Simulation summary

PET-OMat-S (machine-learned potential) gives Li2SrSiO4 in P3121 a volume of 11.6 Å³/atom.

r²SCAN gives PbGeSi₆ in P3m1, No. 156 (remark: doubtful: it includes the strain energy of another functional's geometry) a formation energy of 0.19 eV/atom.

GGA-PBE predicts that Ge₅SiN₈ in I4̄, No. 82 (+6.75% shear deformation between [100] and [001]) has a total (electronic + ionic) dielectric constant of 11.9.

PET-OMat-S (machine-learned potential) gives Li₄AuInSn₂ in R3̄m, No. 166 a volume of 18.4 Å³/atom.

PET-MAD-S 1.6+D3(BJ) (machine-learned potential) gives In₅Ga₃Se₆S₂ in P3m1, No. 156 (under uniaxial strain of -1.6% in the [0001] direction) a volume of 26.4 Å³/atom.

GGA-PBEsol predicts that Fe₅Pt₂Ni₄Ag in Pmm2, No. 25 has a N(E) within ~0.4 eV of EF of 0.861 states/eV per atom, a spin polarization around the Fermi energy of -46.45 % and a maximum local spin moment of 2.798 Bohr magnetons.

GGA-PBE gives TiF in F4̄3m, No. 216 (at a pressure of 10 GPa) a N(E) within ~0.2 eV of EF of 1.313 states/eV per atom and a mean Fermi velocity ⟨vF⟩ of 2.254 10⁵ m/s.

PET-MAD-S 1.6 (machine-learned potential) predicts that GeSi₅N₈ in Pm, No. 6 (under uniaxial strain of -1.5% in the [001] direction) has a volume of 10.6 Å³/atom.

LDA predicts that Mg₄ReGa in F4̄3m, No. 216 has a calculated energy gap of 0.00 eV.

Tersoff (force field) gives SiGe in R-3m (+0.5% biaxial strain in the (0001) plane) an energy relative to the unstrained structure of 0.660 meV/atom and a ⟨σ∥⟩ (tension positive) of 0.987 GPa.

GGA-PBEsol gives NaLaHfSnO₆ in I4̄, No. 82 (under uniaxial strain of +0.8% in the [110] direction) a hole effective mass mh* harmonically averaged over directions of 1.772 m₀, an energy relative to the unstrained structure of 0.544 meV/atom and a uniaxial stress σ (positive in tension) of 1.877 GPa.

GGA-PBEsol gives LiGa₂ in P6/mmm, No. 191 a lattice parameter c of 3.008 Å and an avg. NN distance at the Li site (12 neighbors) of 2.922 Å.

PBE+D3 gives cubic LaAlO₃ (under uniaxial strain of -3% in the [110] direction) a calculated minimum direct energy gap of 3.305 eV. Experiment gives unstrained LaAlO3 (perovskite, R-3c) a band gap of 5.6 eV.

GGA-PBEsol predicts that ZnF2 in P42/mnm (on the lattice of MgF2) has a calculated energy gap of 3.42 eV. Measurements on unstrained ZnF2 (P42/mnm) find a band gap of 7.0 eV.

GGA-PBEsol gives Co4NiGe10 in I4/mmm (on the lattice of Co4NiSi10) a nearest-neighbor distance averaged over all atoms of 2.297 Å and an avg. NN distance at the Ge site (4 neighbors) of 2.304 Å.

GGA-PBE predicts that 3C-SiC (under uniaxial strain of -0.75% in the [110] direction) has a volume of 10.5 Å³/atom. Experiment gives unstrained SiC (F-43m) a volume of 10.35 Å³/atom (diffraction).

GGA-PBE gives hexagonal-diamond Ge in P6₃/mmc, No. 194 (+0.75% (0001) biaxial strain) a lowest optical phonon frequency at Γ (imaginary shown as negative) of 52.49 cm-1.

LDA predicts that hcp Os (under uniaxial strain of +2% in the [112̄0] direction) has a N(E) within ~0.2 eV of EF of 0.571 states/eV per atom, a mean Fermi velocity ⟨vF⟩ of 8.020 10⁵ m/s, an energy relative to the unstrained structure of 10.56 meV/atom and a uniaxial stress σ (positive in tension) of 12.55 GPa.

r²SCAN gives FePt4Ni3 in P4mm a magnetic moment of 0.88 μ_B/atom.

HSE06 gives SnPtS4 in P-3m1 a calculated minimum direct energy gap of 1.980 eV.

GGA-PBEsol predicts that CaSrO₄ in I422, No. 97 (under uniaxial strain of +1.5% in the [001] direction) has a lowest optical phonon frequency at Γ (imaginary shown as negative) of 156.7 cm-1.

PBE+D3(BJ) predicts that V₂WMoS₈ in P6̄m2, No. 187 (-1% (0001) biaxial strain) has a length of lattice vector a of 3.113 Å, a lattice parameter c of 23.75 Å, a volumetric mass density of 5.316 g cm⁻³, a nearest-neighbor distance averaged over all atoms of 2.364 Å, a shortest center-to-vertex distance in the W coordination polyhedron of 2.398 Å and a longest W–neighbour distance in the first coordination sphere of 2.398 Å.

GGA-PBE predicts that Sc2O3 in R-3 has a calculated minimum direct energy gap of 4.191 eV. Experiment gives Sc2O3 (Ia-3) a band gap of 6.3 eV.

GGA-PBE gives Pb₂ZrTiO₆ in Imm2, No. 44 (+2.25% shear deformation between [001] and [010]) a hole effective mass mh* harmonically averaged over directions of 0.544 m₀.

LDA (VWN) gives Li₄SrSe₂I₂ in P4/mmm, No. 123 a calculated energy gap of 1.92 eV.

GFN1-xTB (tight binding) predicts that body-centered cubic Nb (at a pressure of 2 GPa) has a volume of 18.7 Å³/atom. In the lab, Nb (Im-3m) at ambient pressure shows a volume of 18.56 Å³/atom (diffraction).

MACE-MPA-0 (machine-learned potential) predicts that W₃Re₇ in P3m1, No. 156 (remark: without LO-TO splitting) has a top zone-centre optical mode of 157 cm-1.

GGA-PBE gives CdZnSSe in P3m1, No. 156 (+1% (0001) biaxial strain) an energy relative to the unstrained structure of 1.247 meV/atom and a ⟨σ∥⟩ (tension positive) of 0.966 GPa.

GGA-PBEsol predicts that B1 PbSe has a Poisson's ratio νH in the Hill approximation of 0.263, a polycrystalline longitudinal sound velocity of 3.358 km/s, a transverse elastic wave velocity in the polycrystal of 1.904 km/s and a ΘD (elastic) of 206.5 K. Measurements on PbSe (Fm-3m) find a Poisson's ratio of 0.29 (300 K, ultrasonic pulse-echo), a longitudinal speed of sound of 3220 m/s (NaCl type), a transverse speed of sound of 1760 m/s, or 1.76 km/s (NaCl type) and a Debye temperature of 141 K (rock-salt).

LDA gives ScInN₂ in R3̄m, No. 166 a volume of 11.5 Å³/atom.

PBE+D3(BJ) gives TaWS₂Se₂ in P3m1, No. 156 (under uniaxial strain of +1.5% in the [112̄0] direction) a N(E) within ~0.2 eV of EF of 0.427 states/eV per atom, an energy relative to the unstrained structure of 2.328 meV/atom and a uniaxial stress σ (positive in tension) of 2.627 GPa.

GGA-PBE predicts that bcc Co has a N(E) within ~0.2 eV of EF of 1.512 states/eV per atom, a mean Fermi velocity ⟨vF⟩ of 3.181 10⁵ m/s, a spin polarization around the Fermi energy of -80.76 %, a maximum local spin moment of 1.779 Bohr magnetons and an energy relative to hcp of 87.85 meV/atom. When Co (Im-3m) is measured, the ordered moment is 1.7 μB (film, for Co).